Computed values

compound  space group  case  expt.  functional  result
WMo3N4  P3m1  P3m1 order with 12% unlike pairs  -  DFT-LDA  density 11.24 g/cm³; mean distance to the nearest neighbour 2.138 Å; lattice constant a 2.824 Å; lattice constant c 22.58 Å
Ag2YAuCl6 (silver yttrium gold chloride)  Fm-3m, No. 225  -  -  GGA-PBE  density 4.054 g/cm³; mean distance to the nearest neighbour 2.837 Å; lattice constant a 10.54 Å; mean distance from the Ag site to its 12 nearest neighbours 3.726 Å
PtCrO2 (platinum chromium oxide)  C2/m, No. 12  -  -  GGA-PBE  density 10.27 g/cm³; mean distance to the nearest neighbour 1.993 Å; lattice constant a 4.955 Å; lattice constant b 2.961 Å; lattice constant c 6.354 Å; β of the conventional cell 104.4 °
ZrGeSi4O12  C2  -  -  GGA-PBEsol  density 3.047 g/cm³; mean distance to the nearest neighbour 1.651 Å; lattice constant a 9.195 Å; lattice constant b 4.906 Å; lattice constant c 11.31 Å; β of the conventional cell 90.45 °
CrWFe2Ga4Ge4  I-42m  -  -  DFT-LDA  density 8.648 g/cm³; mean distance to the nearest neighbour 2.479 Å; lattice constant a 5.559 Å; lattice constant c 11.40 Å; mean distance from the Cr site to its 12 nearest neighbours 2.603 Å
rhombohedral graphite (C)  R-3m  started as R-3m (form 2)  a = 2.456, c = 10.044 Å (3-layer polytype, powder, X-ray diffraction); C (lonsdaleite (hexagonal diamond), P63/mmc): density = 3.51 g/cm³ (calculated density)  rev-vdW-DF2  density 2.292 g/cm³; mean distance to the nearest neighbour 1.423 Å; lattice constant a 2.465 Å; lattice constant c 9.922 Å; shortest distance from C to another atom 1.423 Å
Hf3Ta5N8 (hafnium tantalum nitride)  Pmm2, No. 25  -  -  GGA-PBEsol  density 14.97 g/cm³; mean distance to the nearest neighbour 2.193 Å; lattice constant a 3.005 Å; lattice constant b 10.99 Å; lattice constant c 5.214 Å; mean distance from the Ta site to its 6 nearest neighbours 2.198 Å
LaAu3Al7 intermetallic  R-3c, No. 167  -  -  GGA-PBE  density 7.368 g/cm³; mean distance to the nearest neighbour 2.676 Å; lattice constant a 8.198 Å; lattice constant c 21.34 Å; mean distance from the La site to its 18 nearest neighbours 3.360 Å
NbZrN2 (niobium zirconium nitride)  P4/mmm, No. 123  -  -  GGA-PBEsol  density 7.915 g/cm³; mean distance to the nearest neighbour 2.231 Å; lattice constant a 3.156 Å; lattice constant c 4.470 Å; mean distance from the Nb site to its 6 nearest neighbours 2.232 Å
YSi2TaO8  I-4, No. 82  -  -  GGA-PBE  density 6.167 g/cm³; mean distance to the nearest neighbour 1.749 Å; lattice constant a 4.771 Å; lattice constant c 10.74 Å; mean distance from the Y site to its 8 nearest neighbours 2.324 Å
WSi3O8  Pmm2, No. 25  -  -  GGA-PBE  density 6.147 g/cm³; mean distance to the nearest neighbour 1.810 Å; lattice constant a 6.069 Å; lattice constant b 6.149 Å; lattice constant c 5.735 Å; mean distance from the W site to its 6 nearest neighbours 1.983 Å
In  P6/mmm, No. 191  -  In (distorted ccp, I4/mmm): density = 7.31 g/cm³  GGA-PBEsol  density 7.205 g/cm³; lattice constant a 3.174 Å; lattice constant c 3.034 Å